DFT results

Crystal & Symmetry & Method & Remark & Average volume per atom [Å³/atom] & expt. \\
\hline
Ir2CuPd & F222 & r²SCAN+SOC & - & 13.7 & - \\
NaLi$_{2}$MoO$_{3}$F$_{3}$ & R3, No. 146 & CHGNet 0.3.0 (machine-learned potential) & - & 11.9 & - \\
BaGeAs & P-6m2 & r2SCAN meta-GGA & - & 29.2 & - \\
Ca2Al2SiGeO8F2 & C2 & PBE0 & - & 11.1 & - \\
CsPbInBr$_{4}$Cl$_{2}$ & C2, No. 5 & SevenNet-l3i5 (machine-learned potential) & - & 42.5 & - \\
MoCoGe4 & Pmc21 & PET-OMat-S (machine-learned potential) & - & 15.3 & - \\
RuCu$_{3}$Ni$_{5}$ & Imm2, No. 44 & DFT (PBEsol) & - & 11.1 & - \\
Mg$_{6}$InBi$_{5}$ & P$\bar{1}$, No. 2 & PET-MAD-S 1.6 (machine-learned potential) & - & 27.6 & - \\
IrBiSe & P2$_{1}$/c, No. 14 & PET-MAD-S 1.6 (machine-learned potential) & - & 22.2 & - \\
Nb$_{2}$MoW$_{5}$ & Immm, No. 71 & HSE06 hybrid DFT & - & 16.2 & - \\
Cu$_{3}$AgO$_{4}$ & Fmmm, No. 69 & r2SCAN meta-GGA & - & 11.7 & - \\
YScRh$_{2}$Te$_{2}$ & P$\bar{4}$m2, No. 115 & MACE-MPA-0+D3(BJ) (machine-learned potential) & - & 21.3 & - \\
Pb$_{4}$S$_{2}$SeTe & C2/m, No. 12 & r2SCAN meta-GGA & - & 29.3 & - \\
K$_{2}$Li$_{2}$ThS$_{4}$ & C2/m, No. 12 & DFT (PBEsol) & - & 23.6 & - \\
K$_{2}$OsO$_{2}$Cl$_{4}$ & I4/mmm, No. 139 & r2SCAN meta-GGA & - & 23.7 & volume = 23.76 Å³/atom (diffraction) \\
Y$_{8}$C$_{2}$Bi$_{3}$Sb & Amm2, No. 38 & HSE06 hybrid DFT & - & 26.3 & - \\
CsTl$_{2}$NbTe$_{4}$ & I$\bar{4}$2m, No. 121 & r2SCAN meta-GGA & - & 40.7 & - \\
HgSe & Cmc2$_{1}$, No. 36 & MACE-MPA-0 (machine-learned potential) & - & 31.1 & HgSe (F-43m): volume = 28.07 Å³/atom (diffraction) \\
Li3PrSb2 & P-3m1 & DFT (PBEsol) & - & 21.6 & - \\
BiSbSi2O7 & C2 & r2SCAN meta-GGA & - & 13.5 & - \\
In2TeS & Cm & vdW-DF2 & - & 36.5 & - \\
Zr$_{8}$Ga$_{2}$BC & P422, No. 89 & DFT (PBEsol) & - & 17.5 & - \\
HfTaSi2C4 & P3m1 & DFT (PBEsol) & - & 12.5 & - \\
Y5Rh2O12 & C2/m & HSE06 hybrid DFT & - & 13.0 & - \\
ZnPb$_{3}$S$_{3}$Se & Amm2, No. 38 & r2SCAN meta-GGA & - & 25.0 & - \\
HgAs2 & P-3m1 & DFT (PBEsol) & - & 22.4 & - \\
MgTi$_{2}$C & P6$_{3}$/mmc, No. 194 & PET-OMAD-S (machine-learned potential) & - & 15.0 & - \\
Ga$_{4}$AsPSb$_{2}$ & P$\bar{1}$, No. 2 & MACE-MPA-0 (machine-learned potential) & - & 20.9 & - \\
PbTi2SnO6 & Amm2 & MACE-MPA-0 (machine-learned potential) & doubtful: it relaxed to a cell whose proportions differ from the given one's by over 8% & 14.5 & - \\
CsAu$_{2}$P & Cmcm, No. 63 & DFT (PBEsol) & - & 30.9 & - \\
HfTiZrNi4Si4 & Imm2 & PET-OMat-S (machine-learned potential) & - & 13.8 & - \\
YbNi$_{4}$As$_{2}$ & P4$_{2}$/mnm, No. 136 & DFT (PBEsol) & - & 13.5 & - \\